Simulation summary

* CuAsSe2 in Pnma, Mn substituting for Cu, 6.25% Mn: LDA (remark: doubtful: the moment doesn't fit the electron count, so bands are partly filled on this k-mesh) net spin magnetization integrated over the cell 4.982 Bohr magnetons, maximum spin magnetic moment on a single atom 3.951 Bohr magnetons
* Mg2CdZn2S5 in I-4m2, (100) surface, 5.9 Å film: AM05 ionization potential 5.6 eV
* scandium indium selenide (ScIn2Se4) in R-3m, rhombohedral, isolated sheet, N = 2 layers: r2SCAN+D3(BJ) work function φ 3.9 eV
* actinium manganese nickel oxide (Ac2MnNiO6) in C2/m, monoclinic, neutral nickel on the manganese site, supercell size: 40 atoms: r2SCAN average displacement of first-nearest-neighbor atoms away from the defect site 0.011 Å, maximum host-atom displacement Δr_max 0.021 Å
* Mn-Cu-Al compound MnCu3Al4 in P4/mmm, tetragonal, (110) face, t_film = 6.2 Å: r2SCAN nearest-neighbor distance averaged over all atoms 2.539 Å, distance between the top and bottom atomic planes of the slab 4.394 Å, smallest interatomic separation 2.488 Å
* zirconium titanium ruthenium nitride (Zr2TiRuN4) in P21/m, monoclinic, (010) face, t_film = 6.4 Å: r2SCAN work function φ 3.2 eV
* MnP-type vanadium monosulfide: MS-B86bl computed energy band gap 0.0 eV
* Rh-Cu-Al compound RhCu2Al4 in Cmmm, orthorhombic, iron-for-copper substitution, 1 of 8 replaced: HSE12s (remark: doubtful) net spin magnetization integrated over the cell 2.288 Bohr magnetons, maximum spin magnetic moment on a single atom 2.635 Bohr magnetons
* (110) ordered Hf0.5Ti0.5Ag surface in P4mm, tetragonal, t_film = 7.1 Å: PBEsol surface energy σ 1.8 J/m^2
* (110) MgY3Pd2CuAl2 surface in Amm2, orthorhombic, t_film = 7.5 Å: HSEsol (remark: doubtful: it includes the strain energy of another functional's geometry) surface energy σ 1.5 J/m^2
* Ni2V2O7 (nickel pyrovanadate) in C2/c, monoclinic: r2SCAN+rVV10 (remark: not the ground state) ΔHf -2.1 eV/atom
* Sc-Co-Al compound Sc2CoAl3 in P63/mmc, hexagonal, neutral aluminum on the cobalt site, supercell size: 36 atoms: AM05 electronic density of states near the Fermi level (within about 0.4 eV) 0.757 states/eV per atom
* Sr-Ca-Y-Pd compound SrCa2YPd in P4/mmm, tetragonal, neutral calcium-site vacancy (site 2 of 2), supercell size: 30 atoms: r2SCAN+SOC electronic density of states near the Fermi level (within about 0.4 eV) 0.897 states/eV per atom
* Rb3RhF6 in P-1, neutral F vacancy (site 1 of 3), 30-atom cell, from the pure elements: GAM (remark: doubtful: it includes the strain energy of another functional's geometry) ΔEf 3.8 eV
* TiZrTaSe6, Cd substituting for Ti in a sheet, 1 in 4: optPBE-vdW (remark: doubtful: it includes the strain energy of another functional's geometry) substitution energy E_sub 2.9 eV
* CuBO2 in I-42d, tetragonal, lead-for-boron substitution, 1 of 10 replaced: r2SCAN substitution energy E_sub 5.5 eV
* Pd-Ag-Sn compound PdAg4Sn in C2/m, monoclinic, (100) face, t_film = 8.6 Å: r2SCAN+SOC (remark: doubtful: it includes the strain energy of another functional's geometry) surface energy σ 0.9 J/m^2
* Ti-Ir compound TiIr3 in P63/mmc, hexagonal, (10-11) face, t_film = 9.6 Å: SG4 computed energy band gap 0.0 eV
* CsAgCl2 in P4/nmm, neutral Cu interstitial, 32-atom cell, from the pure elements: PBEsol ΔEf 2.8 eV
* ordered HfTaS1.5Se2.5 in Pm, monoclinic, isolated sheet, N = 2 layers: rMS-RPBEl computed energy band gap 0.0 eV
* ZnMoO4 in P2/c: r2SCAN+rVV10 V/N 11 Å^3/atom [lab value: ZnMoO4 (P-1): volume 14.27 Å³/atom (diffraction)]
* (110) ordered MgSe0.5Te0.5 surface in I-42d, tetragonal, t_film = 4.4 Å: r2SCAN+D4 conduction band minimum below the vacuum level 2.9 eV
* molybdenum ruthenium germanide (MoRuGe4) in P21/m, monoclinic, (010) face, t_film = 7.0 Å: r2SCAN work function φ 4.6 eV
* Ta-W-Mo compound TaWMo in I4mm, tetragonal, (110) face, t_film = 13.5 Å: HISS+SOC computed energy band gap 0.0 eV